{"formula": "Be2HgZn3Te6", "sg": "Cm", "case": "neutral Te vacancy (site 1 of 6), 36-atom cell", "xc": "HISS", "calculated largest E_g near the Fermi energy [eV]": 2.271, "calculated electronic gap between occupied and empty levels [eV]": 2.271}
{"formula": "Pb₃MgSe₂Te₂", "sg": "#160", "case": "neutral antisite Te on the Pb sublattice (site 2 of 3), supercell of 32 atoms", "xc": "HSE06", "calculated largest E_g near the Fermi energy [eV]": 0.773, "calculated electronic gap between occupied and empty levels [eV]": 0.773}
{"formula": "Co₂RhRb₂S₄", "sg": "#69", "xc": "GW (G0W0@r²SCAN)", "calculated largest E_g near the Fermi energy [eV]": 0.792, "calculated electronic gap between occupied and empty levels [eV]": 0.792}
{"formula": "ZnBeGe₂N₄", "sg": "#82", "xc": "HSE06", "calculated largest E_g near the Fermi energy [eV]": 3.868, "calculated electronic gap between occupied and empty levels [eV]": 3.868}
{"formula": "fergusonite NbYO₄", "sg": "#15", "xc": "DD-RSH-CAM", "calculated largest E_g near the Fermi energy [eV]": 6.582, "calculated electronic gap between occupied and empty levels [eV]": 6.582, "experiment": "optical gap 4.3 eV (luminescence excitation spectrum)"}
{"formula": "Mg2C3", "sg": "C2/m", "case": "Li substituting for Mg, 1 in 24", "xc": "HSE06", "calculated largest E_g near the Fermi energy [eV]": 1.974, "calculated electronic gap between occupied and empty levels [eV]": 0.000}
{"formula": "2H-WTe2", "sg": "P63/mmc", "xc": "mTASK", "calculated largest E_g near the Fermi energy [eV]": 1.138, "calculated electronic gap between occupied and empty levels [eV]": 1.138, "experiment": "WTe2 (1T', 6-layer polytype): band gap 0.06 eV (quantum spin Hall monolayer on bilayer graphene/6H-SiC, ARPES)"}
{"formula": "YLiB₄H₁₆", "sg": "#111", "case": "neutral H-site vacancy (site 1 of 3), supercell of 44 atoms", "xc": "LDA", "calculated largest E_g near the Fermi energy [eV]": 2.754, "calculated electronic gap between occupied and empty levels [eV]": 0.808}
{"formula": "Sn₃TiS₂Se₆", "sg": "#156", "xc": "HSE06+D3(BJ)", "calculated largest E_g near the Fermi energy [eV]": 0.749, "calculated electronic gap between occupied and empty levels [eV]": 0.749}
{"formula": "InBi₃S₆", "sg": "#8", "xc": "HSE06", "calculated largest E_g near the Fermi energy [eV]": 1.483, "calculated electronic gap between occupied and empty levels [eV]": 1.483}
{"formula": "AlGaInP₃", "sg": "#1", "case": "neutral antisite P on the In sublattice (site 1 of 2), supercell of 24 atoms", "xc": "GGA-PBEsol", "calculated largest E_g near the Fermi energy [eV]": 0.514, "calculated electronic gap between occupied and empty levels [eV]": 0.514}
{"formula": "Cu2CdSiS4", "sg": "Pmn21", "case": "Ca substituting for Cd, 1 in 4", "xc": "HSE06", "calculated largest E_g near the Fermi energy [eV]": 2.458, "calculated electronic gap between occupied and empty levels [eV]": 2.458, "experiment": "undoped Cu2CdSiS4 (orthorhombic, Pmn21): band gap 2.45 eV"}
{"formula": "SnCu₂MgTe₄", "sg": "#121", "case": "Pb at the Sn position, 1 out of 4", "xc": "r²SCAN0", "remark": "doubtful", "calculated largest E_g near the Fermi energy [eV]": 0.991}
{"formula": "Ta₂SrK₂O₇", "sg": "#139", "case": "neutral O-site vacancy (site 3 of 3), supercell of 24 atoms", "xc": "M06-SX", "calculated largest E_g near the Fermi energy [eV]": 2.952, "calculated electronic gap between occupied and empty levels [eV]": 0.333, "total spin moment per cell [Bohr magnetons]": 0.001, "maximum site-projected spin moment [Bohr magnetons]": 0.003, "experiment": "undoped Ta2SrK2O7 (I4/mmm): band gap 3.8 eV (powder, diffuse reflectance)"}
{"formula": "orthorhombic BeSiN₂", "sg": "#33", "case": "Se at the N position (site 2 of 2), 1 out of 32", "xc": "HSE06", "calculated largest E_g near the Fermi energy [eV]": 3.466, "calculated electronic gap between occupied and empty levels [eV]": 2.117, "total spin moment per cell [Bohr magnetons]": 1, "maximum site-projected spin moment [Bohr magnetons]": 0.106}
{"formula": "Cs2KRhF6", "sg": "Fm-3m", "xc": "EV93", "calculated largest E_g near the Fermi energy [eV]": 2.378, "calculated electronic gap between occupied and empty levels [eV]": 2.378}
{"formula": "perovskite CrGdO₃", "xc": "r²SCAN", "remark": "not the ground state", "calculated largest E_g near the Fermi energy [eV]": 2.020, "calculated electronic gap between occupied and empty levels [eV]": 2.020, "experiment": "optical gap 3.21 eV (from a Tauc plot for a direct gap, at an unstated temperature, by diffuse reflectance, on a powder)"}
{"formula": "Sr₂SbSnAs", "sg": "#2", "case": "neutral Sb-site vacancy, supercell of 30 atoms", "xc": "r²SCAN", "calculated largest E_g near the Fermi energy [eV]": 0.296, "calculated electronic gap between occupied and empty levels [eV]": 0.000}
{"formula": "BiGdO₃", "sg": "#8", "case": "neutral O-site vacancy (site 4 of 4), supercell of 30 atoms", "xc": "HSE06", "calculated largest E_g near the Fermi energy [eV]": 2.129, "calculated electronic gap between occupied and empty levels [eV]": 1.683, "total spin moment per cell [Bohr magnetons]": 42, "maximum site-projected spin moment [Bohr magnetons]": 6.925, "experiment": "undoped BiGdO3 (fluorite-type cubic, Fm-3m): band gap 2.25 eV (powder, UV-Vis diffuse reflectance)"}
{"formula": "akimotoite (MgSiO₃)", "case": "Zr at the Mg position, 1 out of 8", "xc": "r²SCAN+D3(BJ)-ATM", "calculated largest E_g near the Fermi energy [eV]": 5.631, "calculated electronic gap between occupied and empty levels [eV]": 0.684, "experiment": "undoped MgSiO3 (enstatite, Pbca): band gap 8.8 eV (300 K, normal-incidence specular reflectance)"}
{"formula": "huanzalaite (WMgO₄)", "case": "Hf at the W position, 1 out of 8", "xc": "HSE06", "calculated largest E_g near the Fermi energy [eV]": 2.530, "calculated electronic gap between occupied and empty levels [eV]": 2.070, "total spin moment per cell [Bohr magnetons]": 2, "maximum site-projected spin moment [Bohr magnetons]": 0.813, "experiment": "undoped WMgO4 (wolframite, P2/c): band gap 4.06 eV (direct, optical absorption)"}
{"formula": "Al₄In₂P₃As₃", "sg": "#156", "case": "Ge at the P position (site 3 of 3), 1 out of 12", "xc": "GGA-PBEsol", "calculated largest E_g near the Fermi energy [eV]": 1.052, "calculated electronic gap between occupied and empty levels [eV]": 0.000}
{"formula": "Pb8S5Se3", "sg": "Pmm2", "case": "neutral H interstitial, 32-atom cell", "xc": "HSE06", "calculated largest E_g near the Fermi energy [eV]": 0.697, "calculated electronic gap between occupied and empty levels [eV]": 0.000}
{"formula": "Bi₂Si₃O₉", "sg": "#176", "case": "H at the O position (next to 2 Si), 1 out of 18", "xc": "revTPSS", "calculated largest E_g near the Fermi energy [eV]": 3.009, "calculated electronic gap between occupied and empty levels [eV]": 0.000}
{"formula": "RhLaC₂", "sg": "#76", "xc": "HSE06", "calculated largest E_g near the Fermi energy [eV]": 0.227, "calculated electronic gap between occupied and empty levels [eV]": 0.227}
{"formula": "SnMnAg₂S₄", "sg": "#82", "case": "Ga at the Sn position, 1 out of 4", "xc": "r²SCAN+rVV10", "calculated largest E_g near the Fermi energy [eV]": 1.080, "calculated electronic gap between occupied and empty levels [eV]": 0.000, "experiment": "undoped SnMnAg2S4 (monoclinic): band gap 2.0 eV"}
{"formula": "LiB6C", "sg": "Amm2", "xc": "r²SCAN+D3(BJ)-ATM", "calculated largest E_g near the Fermi energy [eV]": 1.496, "calculated electronic gap between occupied and empty levels [eV]": 1.496}
{"formula": "V₂CaO₅", "sg": "#59", "case": "In at the Ca position, 1 out of 4", "xc": "r²SCAN", "calculated largest E_g near the Fermi energy [eV]": 0.836, "calculated electronic gap between occupied and empty levels [eV]": 0.000}
{"formula": "wolframite-type WZnO₄", "xc": "HSE06", "calculated largest E_g near the Fermi energy [eV]": 4.415, "calculated electronic gap between occupied and empty levels [eV]": 4.415}
{"formula": "RbNaMg2P2", "sg": "P4mm", "case": "neutral P vacancy (site 1 of 2), 24-atom cell", "xc": "HSE06", "remark": "doubtful", "calculated largest E_g near the Fermi energy [eV]": 0.758, "total spin moment per cell [Bohr magnetons]": 0.500, "maximum site-projected spin moment [Bohr magnetons]": 0.008}
{"formula": "Ge₂HfTiO₆", "sg": "#160", "case": "neutral Ge-site vacancy (site 1 of 2), supercell of 40 atoms", "xc": "GGA-PBEsol", "calculated largest E_g near the Fermi energy [eV]": 2.384, "calculated electronic gap between occupied and empty levels [eV]": 0.000}
{"formula": "RbH₃O₂", "sg": "#36", "case": "Cs at the Rb position, 1 out of 6", "xc": "evGW0@r²SCAN", "calculated largest E_g near the Fermi energy [eV]": 7.306, "calculated electronic gap between occupied and empty levels [eV]": 7.306}